We ran optB88-vdW on La2FeIr4Ge3 (space group P-4m2, tetragonal) (remark: not the ground state; doubtful: it includes the strain energy of another functional's geometry) and found that its energy of formation is -0.63 eV/atom.
We ran DD-r2SCANH on C6H2B2Cl2Se4 (space group P-1, triclinic) (-3% biaxial strain in the (001) plane, other dimensions held) and found that its theoretical band gap is 4.83 eV.
When NiPbH6 (space group R-3m, rhombohedral) is calculated with EV93, the hole mass (harmonic mean over directions) is 0.705 m_e.
We ran DFT-r2SCAN on YCr2AlO6 (space group R3) (R3 order with 50% unlike pairs) (remark: not the ground state) and found that its largest spin moment on one atom is 2.605 μB and its energy relative to the R3 order with 100% unlike pairs is -10.99 meV/atom.
We ran TASK on Mg6Te5Se (space group C2/m, monoclinic) (-3.6% uniaxial strain along [010]) and found that its mean electron mass is 0.28 m_e.
We ran DFT-r2SCAN on Ga2Al2N3P (space group Cm, monoclinic) (+1% uniaxial strain along [001]) and found that its density of states within about 0.2 eV of the Fermi level is 0.018 states/eV per atom, its energy relative to the unstrained cell is 0.826 meV/atom and its uniaxial stress, positive in tension is 2.118 GPa.
We ran DFT-r2SCAN on Ru3PtAl4 (space group R-3m, rhombohedral) (+1.5% biaxial strain in the (0001) plane) and found that its mean in-plane stress, positive in tension is 6.310 GPa.
When Cu2Al3 (space group P-3m1, trigonal) (+0.8% uniaxial strain along [1-100]) is calculated with vdW-DF-cx, the volume is 15.0 Å³/atom.
When Nb9S8 (space group P1, triclinic) is calculated with DFT-r2SCAN, the density of states within about 0.4 eV of the Fermi level is 0.427 states/eV per atom.
We ran DFT (LDA) on Ba5Bi4 (space group Cmce, orthorhombic) and found that its theoretical band gap is 0.00 eV.
We ran DFT-r2SCAN on Ga2Al4N3As3 (space group Cm, monoclinic) (+1% uniaxial strain along [010]) and found that its volume is 16.1 Å³/atom.
When PtN2O2 (space group R-3m) (+1.2% uniaxial strain along [1-100]) is calculated with r2SCAN+D3(BJ) (remark: doubtful: two programs disagree under rev-vdW-DF2), the lattice constant c is 23.45 Å.
When Mg2In3MnS8 (space group R-3m, rhombohedral) (at 1 GPa) is calculated with DFT-r2SCAN, the theoretical band gap is 0.00 eV.
We ran DFT-PBEsol on KTlCdSnS4 (space group I222, orthorhombic) and found that its transverse speed of sound in a polycrystal is 1.701 km/s and its elastic Debye temperature is 193.8 K.
When Zr3Se2Te4 (space group P-3m1, trigonal) is calculated with optB88-vdW, the energy of formation is -1.10 eV/atom.
We ran MGGAC on GaAl2B2Sb5 (space group R3m, rhombohedral) and found that its onset of strong absorption (10 per μm) is 2.444 eV, its reflectance at 589 nm is 32.99 %, its refractive index at 589 nm is 3.685, its extinction coefficient at 589 nm is 0.220, its refractive index at 193 nm is 1.241 and its extinction coefficient at 193 nm is 2.671.
We ran DFT-HSE06 on Mg2HfGeO6 (space group R3) (+1.2% uniaxial strain along [0001]) and found that its volume is 10.6 Å³/atom.
When PtTe2 (space group P2_1/c, monoclinic) is calculated with rev-vdW-DF2, the volume is 25.2 Å³/atom. In experiments on PtTe2 (P-3m1), the volume is 24.43 Å³/atom (diffraction).
When Nb4Ge3 (space group I4/mmm) is calculated with DFT-r2SCAN, the energy of formation is -0.31 eV/atom.
When Zr5In (space group Cmmm, orthorhombic) is calculated with DFT-PBEsol, the density of states within about 0.2 eV of the Fermi level is 1.139 states/eV per atom.
When Sr2Pt6Si (space group C2/m, monoclinic) is calculated with DFT-r2SCAN, the energy of formation is -0.80 eV/atom.
We ran DFT-PBEsol on MoIr3Si5 (space group P3m1, trigonal) and found that its elastic constant C33 is 335.1 GPa, its elastic constant C44 is 50.48 GPa, its Poisson's ratio (Hill average) is 0.375, its longitudinal speed of sound in a polycrystal is 5.458 km/s, its transverse speed of sound in a polycrystal is 2.442 km/s and its elastic Debye temperature is 328.1 K.
We ran DFT-HSE06 on purple plague (AuAl2) (space group Fm-3m) (-2% biaxial strain in the (111) plane) and found that its density of states within about 0.2 eV of the Fermi level is 0.255 states/eV per atom and its mean Fermi velocity is 12.40 10⁵ m/s.
We ran DFT-PBEsol on AlGa2N3 (space group Cmc21) (-4.5% uniaxial strain along [001], other dimensions held) and found that its mean electron mass is 0.25 m_e.
When U2Co3Si (space group P63/mmc) (+2.4% biaxial strain in the (0001) plane) is calculated with DFT-PBEsol, the strain normal to the (0001) plane is -1.711 %.
When Sr2BiI (space group R-3m, rhombohedral) is calculated with TASK, the hole mass (harmonic mean over directions) is 0.626 m_e.
When FeIr2Al3 (space group P4/mmm, tetragonal) is calculated with DFT-PBEsol, the energy of formation is -0.78 eV/atom.
When Hf2FeN (space group P63/mmc) (on the lattice of Hf2GaN) is calculated with rVV10, the net moment is 0.25 μB/atom.
When Hf2SnSe6 (space group C2/m, monoclinic) is calculated with BEEF-vdW, the volume is 28.9 Å³/atom.
When beta-RbCuC2 is calculated with DFT (LDA) (remark: doubtful: it includes the strain energy of another functional's geometry), the energy of formation is 0.45 eV/atom.
When HfMn3Li8 (space group P3m1, trigonal) is calculated with DFT-PBEsol (remark: not the ground state), the energy of formation is 0.50 eV/atom.
When SnSi2 (space group P6/mmm) is calculated with DFT-PBEsol, the density of states within about 0.2 eV of the Fermi level is 0.546 states/eV per atom, the mean Fermi velocity is 11.11 10⁵ m/s and the energy relative to the C2/m structure is 102.7 meV/atom.